First-principles data

We ran r2SCAN meta-GGA on W$_2$NbTaC$_2$N$_2$ (Pmm2) and found that its cell volume per atom is 10.7 Å³/atom.
When PdCo$_2$ (P-3m1) (-0.75% (0001) biaxial strain) is calculated with MEAM (force field), the cell volume per atom is 12.3 Å³/atom.
We ran r2SCAN meta-GGA on beta-Ti and found that its cell volume per atom is 17.2 Å³/atom. Measurements on it find a volume of 17.68 Å³/atom (298 K, diffraction).
We ran rev-vdW-DF2 on MoSeTe (P3m1) (+1.5% (0001) biaxial strain) and found that its cell volume per atom is 23.5 Å³/atom.
We ran r2SCAN meta-GGA on NbVO4 (Cmmm) (+0.75% uniaxial strain along [001]) and found that its cell volume per atom is 11.0 Å³/atom.
When wurtzite BP (uniaxial strain ε = +1.5% along [11-20]) is calculated with MACE-MPA-0 (machine-learned potential), the cell volume per atom is 11.9 Å³/atom. As measured, unstrained BP (F-43m) has a volume of 11.68 Å³/atom (diffraction).
We ran MACE-MPA-0 (machine-learned potential) on NbZrHf$_2$O$_8$ (Pmm2) and found that its cell volume per atom is 11.3 Å³/atom.
We ran DFT (PBE) on Mn$_9$SrGe$_2$ (I4$_1$/amd) and found that its cell volume per atom is 13.7 Å³/atom.
We ran DFT (PBEsol) on PbHgMn$_4$ (P-6m2) (-1.2% (10-10) biaxial strain) and found that its cell volume per atom is 16.0 Å³/atom.
We ran DFT (PBE) on 6H-ZnS (P63mc) (-1.5% uniaxial strain along [0001]) and found that its cell volume per atom is 20.0 Å³/atom. Experimentally, unstrained ZnS (8-layer polytype, P63mc) has a volume of 19.71 Å³/atom (diffraction).
When rock salt TiN (at 9 GPa) is calculated with PET-OMat-S (machine-learned potential), the cell volume per atom is 9.3 Å³/atom. Experiment gives TiN (Fm-3m) at ambient pressure a volume of 9.51 Å³/atom (diffraction).
We ran DFT (PBEsol) on Ga$_2$InAlAs$_4$ (P-4m2) (uniaxial strain ε = -0.75% along [110]) and found that its cell volume per atom is 24.1 Å³/atom.
When Al1 Ga1 In2 Se6 (#8) is calculated with DFT (PBE), the cell volume per atom is 25.4 Å³/atom.
We ran MACE-MPA-0+D3(BJ) (machine-learned potential) on InSc$_4$AlN$_6$ (C2/m) and found that its cell volume per atom is 10.9 Å³/atom.
When AlCrCdO$_4$ (Imma) is calculated with PBE+U, the cell volume per atom is 11.4 Å³/atom.
When Nb$_2$Ta$_2$CN$_3$ (I4/mmm) is calculated with PET-OMAD-S (machine-learned potential), the cell volume per atom is 10.6 Å³/atom.
When sphalerite-type CdTe (uniaxial strain ε = +0.8% along [001]) is calculated with r2SCAN meta-GGA, the cell volume per atom is 35.3 Å³/atom. Experimentally, unstrained CdTe (F-43m) has a volume of 34.01 Å³/atom (diffraction).
When Ca3H2I4 (I4/mmm) (at 1.5 GPa) is calculated with r²SCAN+rVV10, the cell volume per atom is 35.2 Å³/atom.
When PbRuSr$_2$O$_6$ (I4/m) is calculated with MACE-MPA-0 (machine-learned potential), the cell volume per atom is 14.5 Å³/atom.
When RuNbO$_4$ (Cmmm) (-0.5% (010) biaxial strain) is calculated with DFT (PBEsol), the cell volume per atom is 10.9 Å³/atom.
When Ti$_2$SrBaO$_6$ (P4mm) (uniaxial strain ε = -1.2% along [100]) is calculated with DFT (PBE), the cell volume per atom is 12.8 Å³/atom.
When SnGeTe$_2$ (R-3m) (+1.6% (0001) biaxial strain) is calculated with r2SCAN meta-GGA, the cell volume per atom is 29.9 Å³/atom.
When Ru$_2$SrBaO$_6$ (Imm2) (+0.8% (001) biaxial strain) is calculated with DFT (PBE), the cell volume per atom is 13.0 Å³/atom.
We ran DFT (PBEsol) on SnTiHfSiO$_8$ (Pmmm) and found that its cell volume per atom is 10.9 Å³/atom.
When HfNF (F-43m) (-3.6% uniaxial strain along [111]) is calculated with DFT (PBE), the cell volume per atom is 11.5 Å³/atom.
We ran DFT (PBE) on FeBa$_3$Sb$_3$ (Cmce) and found that its cell volume per atom is 38.3 Å³/atom.
When Cd2InGaO5 (P63/mmc) is calculated with SevenNet-l3i5 (machine-learned potential), the cell volume per atom is 14.1 Å³/atom.
We ran vdW-DF-C09 on 4H diamond (C) (P6$_3$/mmc) and found that its cell volume per atom is 5.8 Å³/atom. Measurements on C (Fd-3m) find a volume of 5.67 Å³/atom (diffraction).
We ran r²SCAN+rVV10 on TiZrBa$_2$O$_6$ (Amm2) (+2% (100) biaxial strain) and found that its cell volume per atom is 14.3 Å³/atom.
We ran DFT (PBE) on TiHfPb$_2$O$_6$ (Pmm2) (-1.6% (001) biaxial strain) and found that its cell volume per atom is 14.0 Å³/atom.
When Sn$_3$HfSe$_8$ (P-4m2) is calculated with PBE+D3(BJ), the cell volume per atom is 26.0 Å³/atom.
When Mg5Co9P7 (P-6) (-2% uniaxial strain along [0001]) is calculated with PET-OMat-S (machine-learned potential), the cell volume per atom is 12.5 Å³/atom.